When orthorhombic bismuth antimonate (space group Cmmm) is calculated with PBE0@PBE, the computed Eg (direct) is 3.519 eV.
When YSc3Al2N6 (space group Cm) is calculated with GGA-PBE, the computed Eg is 0.61 eV.
When InBPAs (space group P3m1) is calculated with GGA-PBE, the density of states within about 0.4 eV of the Fermi energy is 0.383 states/eV per atom.
When SnS (space group P63mc) is calculated with rev-vdW-DF2, the density of states within about 0.2 eV of the Fermi energy is 0.077 states/eV per atom.
When triclinic CuMnO2 (space group P-1) is calculated with mBJ, the magnetic moment is 0.00 μ_B/atom.
We ran vdW-DF-cx on rhombohedral NiZn (space group R-3m) (on the lattice of CuZn) and found that its density of states within about 0.2 eV of the Fermi energy is 0.830 states/eV per atom and its maximum local spin moment is 0.000 Bohr magnetons.
When LiInTe2 (space group P3m1) (+1.5% biaxial strain in the (0001) plane) is calculated with PET-MAD-S 1.6 (machine-learned potential), the lowest zone-centre optic mode frequency (negative when imaginary) is 35.83 cm^-1.
When rutile titania (space group P42/mnm) (+1.5% biaxial strain in the (001) plane, other dimensions held) is calculated with GW (G0W0 from PBE), the computed Eg is 3.19 eV. In experiments on unstrained TiO2 (rutile, P42/mnm), the band gap is 3.03 eV.